Calculated properties

FePd2Ni3 intermetallic [P4mm, tetragonal] by GGA-PBEsol -> magnetic moment per atom 0.89 Bohr magnetons per atom
Mn3Ga intermetallic [Pm-3n, cubic] by WC (remark: not the ground state; doubtful) -> magnetic moment per atom 0.28 Bohr magnetons per atom; vs experiment: Mn3Ga (D0_22, I4/mmm): saturation moment per atom = 0.1 μB
FeNi3 intermetallic [Cmmm, orthorhombic], lattice fixed to that of PdNi3 by PW91 -> magnetic moment per atom 1.22 Bohr magnetons per atom; vs experiment: unstrained Fe0.25Ni0.75 (Pm-3m): saturation moment per atom = 1.22 μB (single crystal, 300 K, atomically ordered, volume magnetization)
LiCuMn2O4 [P-1], -1.2% biaxial strain in the (001) plane by GGA-PBE -> magnetic moment per atom 1.00 Bohr magnetons per atom
Cu2MnZrF8 (copper manganese zirconium fluoride) [I-4, tetragonal] by PBE+U -> magnetic moment per atom 0.42 Bohr magnetons per atom
CrTaO4 (chromium tantalum oxide) [Cmcm, orthorhombic] by r2SCAN meta-GGA -> magnetic moment per atom 0.50 Bohr magnetons per atom
Nb3NiSe6 [P6322] by RPBE (remark: not the ground state) -> magnetic moment per atom 0.14 Bohr magnetons per atom
Ba2RuTaO6 (barium ruthenium tantalum oxide) [P4/mmm, tetragonal] by LAK -> magnetic moment per atom 0.10 Bohr magnetons per atom
layered Li2MnO3 [C2/m] by AM05 -> magnetic moment per atom 0.00 Bohr magnetons per atom
MnCl3 (manganese chloride), atomically thin sheet, lattice fixed to that of TiCl3 by GGA-PBEsol -> magnetic moment per atom 1.00 Bohr magnetons per atom
Mn4CoVO8 (manganese cobalt vanadium oxide) [P-1, triclinic] by PBE+U -> magnetic moment per atom 0.57 Bohr magnetons per atom
ZnMn2Te3 [P-3m1] by RPBE -> magnetic moment per atom 0.00 Bohr magnetons per atom
Fe2PtPd intermetallic [Pmm2, orthorhombic], collinear AFM, moments changing sign from one (010) plane to the next by DFT-LDA -> magnetic moment per atom 0.15 Bohr magnetons per atom
Ca2FeSnO6 (calcium iron tin oxide) [P4/mmm, tetragonal] by GGA-PBEsol -> magnetic moment per atom 0.34 Bohr magnetons per atom
Ti2TaVSe8 [Cmm2] by r2SCAN meta-GGA -> magnetic moment per atom 0.16 Bohr magnetons per atom
Co [I4/mmm] by r2SCAN meta-GGA (remark: doubtful: it relaxed to a cell whose proportions differ from the given one's by over 8%) -> magnetic moment per atom 1.96 Bohr magnetons per atom; vs experiment: Co (P63/mmc): saturation moment per atom = 1.72 μB (single crystal, Magnetization curves down to 2.4 K)